GGA-PBE run on Pt5Pd3Si8 in Pm, 4.5 GPa finished: V/N = 14.9 Å³/atom
GGA-PBE run on YBiCr2O6 in R3, +1.2% biaxial strain in the (0001) plane finished: V/N = 12.8 Å³/atom
PET-OMat-S (machine-learned potential) run on defect chalcopyrite CdGa2Se4 finished: V/N = 27.1 Å³/atom; vs expt.: volume 25.28 Å³/atom (diffraction)
GGA-PBE run on Pd4Se in P-42_1c finished: V/N = 16.2 Å³/atom
GGA-PBEsol run on InAlO3 in R32, -1% biaxial strain in the (10-10) plane finished: V/N = 10.4 Å³/atom
Stillinger-Weber (force field) run on ZnS in P6_3mc, +1% isotropic strain within the (0001) plane finished: V/N = 19.9 Å³/atom; vs expt.: unstrained ZnS (10-layer polytype, P63mc): volume 19.76 Å³/atom (diffraction)
rev-vdW-DF2 run on MoSeTe in P-3m1, +2.4% isotropic strain within the (0001) plane finished: V/N = 23.7 Å³/atom
r²SCAN run on K3SbBi2O9 in P4/mmm finished: V/N = 13.9 Å³/atom
GGA-PBEsol run on CuZr in Cm finished: V/N = 16.9 Å³/atom
GGA-PBE run on HfZrAs3Se in P4mm, +1% isotropic strain within the (110) plane finished: V/N = 19.8 Å³/atom
GGA-PBEsol run on VNbS4 in Cmmm, 4 GPa finished: V/N = 17.6 Å³/atom
PET-MAD-S 1.6 (machine-learned potential) run on ordered Hg0.75Zn0.25Se0.25Te0.75 in R3m finished: V/N = 32.2 Å³/atom
PET-MAD-S 1.6+D3(BJ) (machine-learned potential) run on BeIBr in Ima2, -2.4% isotropic strain within the (001) plane finished: V/N = 29.8 Å³/atom
r²SCAN+D3(BJ) run on SnF4 in I4/mmm, 2 GPa finished: V/N = 12.3 Å³/atom; vs expt.: SnF4 (I4/mmm) at ambient pressure: volume 13.01 Å³/atom (diffraction)
PET-OMat-S (machine-learned potential) run on SrLi4CTe in R3m, at 9 GPa finished: V/N = 15.0 Å³/atom
GGA-PBE run on HfSiO4 in F-43m (remark: doubtful) finished: V/N = 23.3 Å³/atom; vs expt.: HfSiO4 (I41/amd): volume 10.73 Å³/atom (diffraction)
rev-vdW-DF2 run on AlPS4 in P-42c, +3% isotropic strain within the (001) plane finished: V/N = 24.7 Å³/atom; vs expt.: unstrained AlPS4 (P222): volume 23.99 Å³/atom (diffraction)
PET-MAD-S 1.6 (machine-learned potential) run on WC-type VN in P-6m2 finished: V/N = 8.5 Å³/atom; vs expt.: VN (Fm-3m): volume 8.79 Å³/atom (diffraction)
r²SCAN run on PtNi3Si4 in Pmc2_1 finished: V/N = 12.7 Å³/atom
GGA-PBE run on ordered PbZr0.5Ti0.5O3 in P4mm, uniaxial strain ∥ [110]: -0.5% finished: V/N = 14.3 Å³/atom
PET-OMAD-S (machine-learned potential) run on GaAl2N3 in P3m1, -0.5% isotropic strain within the (0001) plane finished: V/N = 10.7 Å³/atom
MACE-MPA-0 (machine-learned potential) run on Bi2TaSbO8 in Cmmm finished: V/N = 14.7 Å³/atom
r²SCAN run on B2 NiAl finished: V/N = 11.7 Å³/atom; vs expt.: volume 11.96 Å³/atom (diffraction)
PET-OMAD-S (machine-learned potential) run on 2H-SiC, +3% isotropic strain within the (0001) plane finished: V/N = 10.9 Å³/atom; vs expt.: unstrained SiC (P63mc): volume 10.34 Å³/atom (diffraction)